First-principles data

CN (Pnnm), under uniaxial strain of +1% in the [010] direction, other dimensions fixed / DFT-PBEsol / computed min. direct gap 4.527 eV
VZn₂AcN₄ (I4̄2m), [001] axis strained uniaxially by +1% / DFT-PBEsol / computed min. direct gap 1.486 eV
AlKTe₂ (C2), in the unit cell of KAlSe₂ / vdW-DF3-opt1 / computed min. direct gap 1.784 eV
ZnBeS₂ (P4̄m2), [001] axis strained uniaxially by +3% / DD-r²SCANH / computed min. direct gap 4.812 eV
Ti₃GeO₈ (Pmmm), in the unit cell of Sn₃GeO₈ / DFT-HSE06 / computed min. direct gap 2.414 eV
AlGa₂In₃P₆ (P3m1) / HSE12s / computed min. direct gap 1.420 eV
ordered Mg₀.₅Cd₀.₅S₀.₅Se₀.₅ (Pmc2₁) / WC / computed min. direct gap 1.679 eV
antiperovskite Mg₃NBi / DFT-r2SCAN / computed min. direct gap 1.376 eV
Ga3B4P7 (I-4m2), at 6 GPa / DFT-HSE06 / computed min. direct gap 0.990 eV
SnPb₃SeTe₃ (P4/mmm), +3% biaxial strain parallel to (001), zero out-of-plane strain / DFT-HSE06 / computed min. direct gap 0.376 eV
ordered Cd₀.₇₅Hg₀.₂₅Te (P4̄m2) / TPSS / computed min. direct gap 0.524 eV [experimental value: Cd0.75Hg0.25Te (alloy, F-43m): optical gap = 1.15 eV (film, electrodeposited as x = 0.72, annealed at 300 C with Hg loss, optical absorption)]
GaO (Imm2) / revPBE0 / computed min. direct gap 3.584 eV
GaCdAsS (R3m), -2% (0001) biaxial strain / GW (G₀W₀@HSE06) / computed min. direct gap 1.779 eV
ordered Cd₀.₅Mg₀.₅S₀.₇₅Se₀.₂₅ (Pmm2) / DFT-HSE06 / computed min. direct gap 2.814 eV
AgC2N3 (Pnma) / B1WC / computed min. direct gap 5.018 eV
chalcopyrite MgSiP₂, [001] axis strained uniaxially by -1.5% / optB86b-vdW / computed min. direct gap 1.247 eV [experimental value: unstrained MgSiP2 (chalcopyrite, I-42d): band gap = 2.34 eV (UV-vis-NIR transmittance)]
HfSSe (P3m1), -2.4% biaxial strain parallel to (0001), zero out-of-plane strain / HSE06+D3(BJ) / computed min. direct gap 1.627 eV / strain energy per atom 15.28 meV per atom / direction-averaged in-plane stress σip (positive for tension) -4.663 GPa
AlBNAs (R3m), -2% biaxial strain in the (11-20) plane / WC (remark: doubtful: the gap is so narrow that the bands may be crossed or inverted) / computed min. direct gap 0.691 eV
Be3HgS4 (Cmmm) / DFT-HSE06 (remark: doubtful) / computed min. direct gap 0.747 eV
MgZnO2 (P3m1), -2% biaxial strain in the (0001) plane / DFT-PBEsol / computed min. direct gap 1.540 eV [experimental value: MgZnO2 (alloy, P63mc): band gap = 4.5 eV (film)]
AuMgRbSe₂ (Cmme) / GW (G₀W₀@PBE) / computed min. direct gap 3.139 eV
Lu₃Si₂N₃O₄ (I4̄m2) / DFT-HSE06 / computed min. direct gap 3.958 eV / direction-averaged hole mass mh (harmonic mean) 1.004 m0
Ti₂HfZn₃N₆ (C2/m) / DFT-HSE06 / computed min. direct gap 2.187 eV
GeH (R3̄m), in the unit cell of SiH / HSE06+D3 / computed min. direct gap 2.572 eV